Calculated properties

When Ni2MnIn (Fm-3m) is measured, the formation enthalpy is -97.99 kJ/mol (298 K, direct reaction calorimetry). At the r2SCAN level, Ni2MnIn in Fm-3m shows a formation energy of -0.21 eV/atom.
At the r2SCAN level, cubic NbPdZn2 in Fm-3m (wavelength: 633, thickness: 10) shows a mean absorption of a small sphere in water from 700 to 1350 nm of 4.7 μm² per μm³ and a mean ε2 of the transitions between bands from 800 to 2500 nm of 17.1.
At the r2SCAN level, cubic Ca3AsCl3 in I4132 shows a volume of 27.6 Å³/atom.
According to r²SCAN+rVV10, half-Heusler TiRhSb has a density of 8.03 g/cm³, an energy above competing phases of -268 meV/atom and a cohesive energy of 5.45 eV/atom.